Calculated properties

Within GGA-PBE, AgLaO₆Ti₂ (space group P4/mmm) is found to have a V/N of 12.0 A^3/atom. Co₃Fe₅Ni₂ (space group Cmmm) (biaxial ε∥ = +1%, (001) plane) was studied in GGA-PBEsol, where its magnetization M equals 1.85 μ_B/atom. Within MACE-MPA-0 (machine-learned potential), Mg₄O₅Zn (space group I4/mmm) is found to have a G_VRH of 100.6 GPa, a Young's modulus E in the Hill approximation of 247.6 GPa, an elastic stiffness c11 of 302.4 GPa, an elastic stiffness c12 of 56.21 GPa, an elastic stiffness c13 of 102.4 GPa and an elastic stiffness c33 of 251.3 GPa. Within GGA-PBEsol, Al₂As₂GaN (space group P3m1) (in the Al₂GaNP₂ lattice) is found to have a density of states within about 0.2 eV of the Fermi energy of 0.090 states/eV per atom. SiSn₇ (space group P3m1) was studied in GGA-PBE, where its V/N equals 34.5 A^3/atom. Within GGA-PBEsol, Mn₃SiW₂ (space group P6₃/mmc) (uniaxial strain ∥ [0001]: -3.6%, transverse dimensions constant) is found to have a density of states within about 0.4 eV of the Fermi energy of 1.082 states/eV per atom, a spin polarisation near the Fermi level of 23.19 %, a max. atomic spin moment ms of 1.128 μB, an E(ε) − E(0) of 28.21 meV per atom and a uniaxial normal stress (compression negative) of -20.95 GPa. Within SevenNet-0 (machine-learned potential), Ba₂O₆TiZr (space group P4/mmm) is found to have a V/N of 14.3 A^3/atom. Within GGA-PBEsol, rock-salt LaSb (space group Fm-3m) is found to have a V/N of 34.3 A^3/atom. When it is measured, the volume is 33.93 Å³/atom (diffraction). Within r²SCAN, GeN₈Si₅ (space group Cc) (-0.8% [100] uniaxial strain) is found to have a unit-cell parameter a of 7.743 Å, a lattice parameter b of 13.59 Å, a length of lattice vector c of 5.684 Å, a mass per unit volume of 3.609 g cm⁻³, an average nearest-neighbor distance of 1.733 Å and a smallest first-neighbour distance of nitrogen of 1.716 Å. Within GGA-PBE, Cu₂NiPt (space group C2/m) (under 3 GPa) (remark: without LO-TO splitting) is found to have a highest optical phonon frequency at Γ of 255 cm^-1. PtSiC (space group F-43m) was studied in PET-OMat-S (machine-learned potential), where its V/N equals 13.7 A^3/atom. Within GGA-PBEsol, AlInO₃ (space group R3c) (+1.6% biaxial (0001) strain at constant perpendicular cell length) is found to have an average nearest-neighbor distance of 1.957 Å, a smallest first-neighbour distance of indium of 2.128 Å and a longest In–neighbour distance in the first coordination sphere of 2.295 Å.